Computed values

Calculations on tetragonal tungsten(VI) oxide (P4/nmm, #129) with rev-vdW-DF2 yield a bulk modulus of 174 GPa. Experimentally, WO3 (P21/c) has a bulk modulus of 27 GPa.

With DFT (PBE), we obtain for trigonal K$_3$CuCr$_2$O$_8$ (P$\bar{3}$m1, #164) a formation energy of -1.82 eV/atom.

Calculations on trigonal BaSrIn$_4$Bi$_4$ (P$\bar{3}$m1, #164) with RPBE yield a calculated band gap of 0.00 eV.

With GW (G₀W₀@PBE), we obtain for β-lead(II) fluoride (+2.4% biaxial strain in the (001) plane, other dimensions held) a calculated band gap of 6.08 eV. As measured, unstrained PbF2 (cubic, Fm-3m) has a band gap of 5.0 eV.

With rigid-ion Morse (force field), we obtain for cubic Ba$_2$SnTiO$_6$ (Fm$\bar{3}$m, #225) (remark: without LO-TO splitting) a highest zone-center phonon of 797 cm-1.

Calculations on cubic potassium hexachloromolybdate(IV) (Fm$\bar{3}$m, #225) (+2.25% biaxial strain in the (111) plane, other dimensions held) with DFT (PBEsol) yield a magnetic moment of 0.22 μB/atom.

With DFT (r2SCAN), we obtain for Hf6CN5 (P-3m1) a lattice constant a of 3.209 Å, a lattice constant c of 15.67 Å, a density of 13.70 g/cm³, a mean distance to the nearest neighbour of 2.256 Å, a shortest distance from Hf to its first shell of neighbours of 2.248 Å and a longest distance from Hf to its first shell of neighbours of 2.310 Å.

Calculations on MnZrO3 (R-3) with DFT (r2SCAN) yield a largest spin moment on one atom of 4.513 μB.

With PET-OMat-S (machine-learned potential), we obtain for trigonal HfNbCN (P3m1, #156) (remark: without LO-TO splitting) a highest zone-center phonon of 695 cm-1.

With PBE+D3(BJ), we obtain for 2H-silver aluminate (+1.5% biaxial strain in the (0001) plane, other dimensions held) an energy relative to the unstrained cell of 5.624 meV/atom and a mean in-plane stress, positive in tension of 5.054 GPa.

Calculations on trigonal IrNi$_2$Si$_6$ (P$\bar{3}$m1, #164) with DFT (PBEsol) yield a calculated band gap of 0.00 eV.

Calculations on tetragonal Sr$_2$TiSnO$_6$ (I4/m, #87) (+1.6% uniaxial strain along [100]) with r2SCAN+rVV10 yield a volume of 12.6 Å³/atom.

Calculations on orthorhombic Ag$_6$GaBi (Pmm2, #25) (-1.5% biaxial strain in the (001) plane) with DFT (PBE) yield a lattice constant a of 3.117 Å, a lattice constant b of 9.495 Å, a lattice constant c of 5.295 Å, a density of 9.810 g/cm³, a mean distance to the nearest neighbour of 2.907 Å and a shortest distance from Ga to its first shell of neighbours of 2.976 Å.

With MACE-MPA-0+D3(BJ) (machine-learned potential), we obtain for LaNbO4 (P-4m2) a volume of 12.4 Å³/atom. In the lab, LaNbO4 (C2/c) shows a volume of 13.85 Å³/atom (diffraction).

Calculations on rhombohedral BaNb$_2$Ta$_2$O$_{11}$ (R$\bar{3}$m, #166) with DFT (PBE) yield an electron effective mass of 0.89 m_e.

Calculations on Ba3Hf2SnO9 (P4/mmm) with MACE-MPA-0 (machine-learned potential) yield a lowest optical phonon at the zone centre (negative if imaginary) of 66.73 cm⁻¹.

With DFT (PBE), we obtain for tetragonal Sr$_2$ScTe$_3$F (I4mm, #107) (at 3 GPa) a volume of 31.3 Å³/atom.

Calculations on MnFe2Ni9 (P-3m1) with PET-OMat-S (machine-learned potential) yield a lowest optical phonon at the zone centre (negative if imaginary) of 123.0 cm⁻¹.

Calculations on monoclinic Au$_3$In$_2$Sn (C2/m, #12) with DFT (PBEsol) yield a density of states within about 0.2 eV of the Fermi level of 0.296 states/eV per atom.

With BKS (force field), we obtain for orthorhombic tridymite (silica) (C222$_1$, #20) a volume of 14.8 Å³/atom. Experiment gives it a volume of 15.08 Å³/atom (diffraction).

With DFT (PBEsol), we obtain for orthorhombic ordered WGe$_{0.5}$Si$_{1.5}$ (Amm2, #38) (+1.6% biaxial strain in the (001) plane) a volume of 14.1 Å³/atom.

Calculations on rhombohedral PbSi$_5$N$_8$ (R$\bar{3}$m, #166) (+3% biaxial strain in the (0001) plane) with PET-OMat-S (machine-learned potential) yield an energy relative to the unstrained cell of 29.98 meV/atom and a mean in-plane stress, positive in tension of 15.72 GPa.

With rev-vdW-DF2, we obtain for trigonal Ge$_2$BiGaS$_5$ (P3m1, #156) (at 6 GPa) a volume of 19.2 Å³/atom.

With WC, we obtain for kotulskite (PdTe) (P63/mmc) a formation energy of -0.38 eV/atom. In the lab, PdTe (P63/mmc) shows a formation enthalpy of -9 kcal/mol, or -0.195 eV/atom (298 K).

With DFT (r2SCAN), we obtain for trigonal In$_4$Ga$_3$AlN$_8$ (P3m1, #156) (-1% biaxial strain in the (11-20) plane) a strain normal to the (11-20) plane of 0.842 %.

With RPBE, we obtain for 15R-silicon carbide (R3m, #160) a formation energy of -0.27 eV/atom. Experiment gives it a formation enthalpy of -65.6 kJ/mol, or -0.34 eV/atom (15R, 298 K).

With HSE06@PBE, we obtain for monoclinic WMo$_3$S$_4$Se$_4$ (Pm, #6) (+2% biaxial strain in the (001) plane, other dimensions held) a calculated smallest direct gap of 1.429 eV.

Calculations on a two-dimensional structure of boron nitride (+1% biaxial strain in its plane) with PET-OMat-S (machine-learned potential) (remark: without LO-TO splitting) yield a highest zone-center phonon of 1285 cm-1.

Calculations on half-Heusler ZrPtSn with MACE-MPA-0+D3(BJ) (machine-learned potential) yield a bulk modulus of 149 GPa.

Calculations on tetragonal LiPbN (P4$_2$/mmc, #131) with RPBE (remark: doubtful: it includes the strain energy of another functional's geometry) yield a formation energy of 0.33 eV/atom.

With MACE-MPA-0 (machine-learned potential), we obtain for rhombohedral RbLuAsI (R3m, #160) (at 1 GPa) a volume of 33.3 Å³/atom.

With LAK, we obtain for tetragonal copper scandium oxide (P4/mmm, #123) a density of states within about 0.2 eV of the Fermi level of 0.302 states/eV per atom and a mean Fermi velocity of 5.092 10⁵ m/s.